Calculated properties

rhombohedral Cr2 N5 Ti2 Zr1 in R3m
functional: DFT (PBE)
volume: 9.8 A^3/atom

rhombohedral C1 Ge1 Pb1 S1 in R3m
functional: rev-vdW-DF2
formation energy per atom: 0.40 eV/atom

Nb1 Se1 Te1, 2D slab, -1% biaxial strain in its plane
functional: r2SCAN meta-GGA
D(E) averaged from about 0.2 eV below to about 0.2 eV above E<sub>F</sub>: 0.926 states/eV per atom
strain energy: 2.456 meV/atom
average in-plane stress (tensile positive): -1.068 N/m

rhombohedral Ag3 Br2 Cl2 Cu1 in R-3m
functional: GFN1-xTB (tight binding)
volume: 21.8 A^3/atom

monoclinic As2 Ga1 In2 P1 in Cm, +1% uniaxial strain along [001]
functional: DFT (PBEsol)
unit cell dimension a: 18.01 Å
length of lattice vector b: 4.154 Å
cell parameter along the c axis: 8.399 Å
ρ: 5.221 g/cm³
average nearest-neighbor distance: 2.483 Å
minimum first-shell distance around As: 2.472 Å

orthorhombic Ge1 Ni1 Pt1 Si1 in Pmc2<sub>1</sub>, +1% biaxial strain in the (001) plane
functional: PET-OMat-S (machine-learned potential)
strain energy: 1.426 meV/atom
average of the two in-plane principal stresses (tension taken as positive): 1.560 GPa

HfSnO4 in Pmma, -4.5% biaxial strain in the (100) plane
functional: r2SCAN meta-GGA
orientationally averaged effective hole mass (harmonic average): 3.500 m0
strain energy: 62.99 meV/atom
average of the two in-plane principal stresses (tension taken as positive): -11.59 GPa

rhombohedral Bi2 Cd1 Ti1 in R-3m
functional: DFT (PBE)
remark: without LO-TO splitting
highest-frequency Γ mode without LO–TO splitting: 187 1/cm

Y3ScIn4Ga4N12 in P3m1
functional: PET-MAD-S 1.6 (machine-learned potential)
volume: 11.9 A^3/atom

trigonal Ge1 O8 Si3 in P3, +0.8% uniaxial strain along [0001]
functional: HSE06+D3(BJ)
computed E<sub>gap</sub>: 6.59 eV

3C-SiC in F-43m, +3% uniaxial strain along [110]
functional: DFT (PBE)
volume: 10.7 A^3/atom
measured: unstrained SiC (F-43m): volume = 10.35 Å³/atom (diffraction)

CdHg4ZnSe6 in Cm
functional: Stillinger-Weber (force field)
lowest zone-center optical phonon frequency (negative if imaginary): 52.03 1/cm

CdI2-type ZrTe<sub>2</sub>
functional: r2SCAN+rVV10
volume: 31.0 A^3/atom

tetragonal C1 Ge1 Sn2 in P-4m2
functional: DFT (PBE)
ρ: 5.919 g/cm³
average nearest-neighbor distance: 2.385 Å
unit cell dimension a: 3.964 Å
cell parameter along the c axis: 5.749 Å
average Sn-site bond length (2 nearest neighbors): 2.313 Å

B1 HfC, -3% biaxial strain in the (001) plane
functional: DFT (PBEsol)
D(E) averaged from about 0.2 eV below to about 0.2 eV above E<sub>F</sub>: 0.145 states/eV per atom
strain energy: 46.67 meV/atom
average of the two in-plane principal stresses (tension taken as positive): -21.86 GPa

ZrNbO4 in P21/m
functional: SevenNet-l3i5 (machine-learned potential)
bulk modulus B: 179 GPa